First-principles data

At the HSE06 level, PbSnO3 (Cmcm) shows a computed bandgap energy of 3.2 eV. When PbSnO3 (Fd-3m) is measured, the band gap is 2.8 eV (powder, UV-vis diffuse reflectance).
According to PBEsol, Zn5S4Te (R3m) has a computed bandgap energy of 0.2 eV.
According to SCAN+rVV10, Al2Ga3In2Sb7 (R3m) has a computed bandgap energy of 0.0 eV.
At the HSE06 level, barium tellurite (BaTeO3) (P21/m) shows a computed bandgap energy of 3.9 eV. As measured, BaTeO3 (P21/m) has an optical gap of 3.8 eV (from a Tauc plot for direct transitions, at an unstated temperature, by diffuse reflectance, on a powder).
At the vdW-DF3-opt1 level, Hg2GeTe4 (I-4) (shear strain of +2.25% between the [001] and [100] directions) shows a computed bandgap energy of 0.0 eV. Experimentally, unstrained Hg2GeTe4 (I-4) has a band gap of 0.4 eV (polycrystal, Goldsmid-Sharp estimate from the measured Seebeck maximum).
At the LDA level, CdZn3Se3Te (Pmm2) (+1.2% uniaxial strain along [010]) shows a computed bandgap energy of 0.7 eV.
At the HSE06 level, Ir4Sb4TeSe3 (R3) shows a computed bandgap energy of 1.7 eV.
At the LAK level, Fe2BaO6 (P-31m) (remark: not the ground state) shows a computed bandgap energy of 1.0 eV.
According to rev-vdW-DF2, Nb2Cr3Mo (R-3m) (-1% biaxial strain in the (0001) plane) has a computed bandgap energy of 0.0 eV.
According to evGW0@PBEsol, SrCaZrPbO6 (R3) (+1.6% uniaxial strain along [1-100], other dimensions held) has a computed bandgap energy of 3.7 eV.
At the DSH level, Al2Ca3As4 (C2/c) (+2.4% (010) biaxial strain, out-of-plane dimension fixed) shows a computed bandgap energy of 2.0 eV.
At the PBEsol+DMFT level, Al5Ni4Rh (P4/mmm) shows a computed bandgap energy of 0.0 eV.
According to LMBJ, RbYS2 (R-3m) (on the lattice of CsYS2) has a computed bandgap energy of 3.4 eV. Experimentally, RbYS2 (R-3m) has a band gap of 4.04 eV (doped, band edge in photoluminescence excitation).
At the HSE06 level, Ga2InB2P5 (Cm) shows a computed bandgap energy of 0.9 eV.
At the HSE06 level, AuAgTa3 (I4mm) shows a computed bandgap energy of 0.0 eV.
According to SCAN, Mo2YLaN6 (Pm) ([001] axis strained uniaxially by +1.2%) has a computed bandgap energy of 1.5 eV.